Simulation summary

Crystal, Space group, experiment, Functional, Remark, Result
Th2Fe8Co9, R-3m, -, r2SCAN meta-GGA, -, volume 13 Å³/atom
Fe6GaSn, "Fm-3m, No. 225", -, GGA-PBE, -, volume 13 Å³/atom
A15 vanadium-gallium, "Pm-3n, No. 223", -, GGA-PBEsol, the magnetic order is undecided, largest atomic moment 0.07 μB; magnetisation 0.07 T; size of the spin polarisation at Fermi level 7 %; lead of parallel spins over the best other order 0.0 meV per magnetic atom
CsPt2, Fd-3m, -, GGA-PBE, -, density 12.91 g/cm³; energy above competing phases 141 meV/atom; cohesive energy 3.81 eV/atom; states at Fermi level 0.46 per eV per atom
BiCdSe2I, "C2/m, No. 12", "volume 29.18 Å³/atom (293 K, diffraction)", r2SCAN+rVV10, -, volume 29 Å³/atom
HPO3, "P2_1, No. 4", -, r2SCAN+D4, -, magnetic moment 0.0 μB/atom
BaMnPF, "P4/nmm, No. 129", -, r2SCAN+rVV10, -, largest atomic moment 3.82 μB; magnetisation 0.00 T; lead of parallel spins over the best other order -515 meV per magnetic atom
LiGeSbO4, "P1, No. 1", -, r2SCAN+U, -, magnetic moment 0.0 μB/atom
HoLuO3, "R32, No. 155", -, optB86b-vdW, -, volume 14 Å³/atom
Pd2AuHg, "Fm-3m, No. 225", -, r2SCAN meta-GGA, -, calculated band gap 0.0 eV
aluminium oxychloride, "Pmmn, No. 59", -, HSE06+D3, without LO-TO splitting, highest zone-center phonon 832 cm-1
lead(II) fluoride, "P-62c, No. 190", -, r2SCAN with spin-orbit coupling, -, spin splitting at the valence edge in r2SCAN 0.000 meV; spin splitting at the conduction edge in r2SCAN 0.000 meV; Rashba coefficient of the conduction edge in r2SCAN 0.00 eV Å; valley splitting of the valence edge in r2SCAN 0.000 meV
ordered Zr0.75Ti0.25Fe2, "R3m, No. 160", -, r2SCAN meta-GGA, -, volume 15 Å³/atom
CaCuP, P63/mmc, -, HSEsol, -, magnetic moment 0.0 μB/atom
Co3O5, P-1, -, PBE+U, -, formation energy -1.1 eV/atom
LiIn3I6, Fm-3m, -, HSE06 hybrid DFT, -, calculated least direct gap 1.30 eV